Simulation summary

Q: What does B3PW91 give for Na2YBiTe4 (space group P2/m)?
A: The calculated VBM–CBM gap is 2.32 eV.

Q: What does HSE give for ordered Hf0.5Ti1.5Cu (space group P4mm)?
A: The calculated VBM–CBM gap is 0.00 eV.

Q: What does LDA (VWN) give for C49 HfSi2 (space group Cmcm) (+1.5% biaxial strain in the (010) plane)?
A: The calculated VBM–CBM gap is 0.00 eV.
In the lab, unstrained HfSi2 (Cmcm) shows a band gap of 0 eV (metallic, no gap).

Q: What does r²SCANh give for ordered Cd0.5Zn0.5O (space group P-4m2) (lattice fixed to that of MgZnO2)?
A: The calculated VBM–CBM gap is 1.27 eV.

Q: What does r²SCAN+rVV10+SOC give for PbSnSeS (space group Pmm2) (+3% biaxial strain in the (100) plane)?
A: The calculated VBM–CBM gap is 0.00 eV.

Q: What does DD-RSH-CAM give for Ba4HfGe3O12 (space group P4/mmm)?
A: The calculated VBM–CBM gap is 4.57 eV.

Q: What does WC give for niggliite (PtSn) (+0.8% (11-20) biaxial strain)?
A: The calculated VBM–CBM gap is 0.00 eV.
In the lab, unstrained PtSn (B8_1, P63/mmc) shows a band gap of 0 eV (a metal, no gap).

Task: estimate the revM11 result for Sn2OFBr (space group Cmme).
Answer: calculated VBM–CBM gap 7.32 eV

Task: estimate the GGA-PBEsol result for Ni2Si (space group Pmmn) (on the lattice of Ni2Ge).
Answer: calculated VBM–CBM gap 0.00 eV
Measurements on unstrained Ni2Si (Pnma) find a band gap of 0 eV (metallic, no gap).

Q: What does HSE12s give for SrAgCuSi2 (space group F222)?
A: The calculated VBM–CBM gap is 0.00 eV.

Q: What does r²SCAN give for 3R-InCuO2?
A: The calculated VBM–CBM gap is 0.67 eV.

Q: What does HSE06+D3 give for LiI (space group P-3m1) (+1% [1-100] uniaxial strain)?
A: The calculated VBM–CBM gap is 5.20 eV.
When unstrained LiI (Fm-3m) is measured, the band gap is 5.9 eV.

Q: What does HSEsol give for Mg3ZnSeTe3 (space group R3m)?
A: The calculated VBM–CBM gap is 2.26 eV.

Q: What does mTASK give for AlNbO4 (space group P2/c) (+2% (100) biaxial strain)?
A: The calculated VBM–CBM gap is 4.27 eV.

Q: What does M06-SX give for LaNbO4 (space group P2/c)?
A: The calculated VBM–CBM gap is 5.56 eV.
When LaNbO4 (monoclinic fergusonite, C2/c) is measured, the band gap is 4.35 eV (powder, UV-vis diffuse reflectance).

Task: estimate the HSE result for AcZn2PN4 (space group I-42m).
Answer: calculated VBM–CBM gap 2.69 eV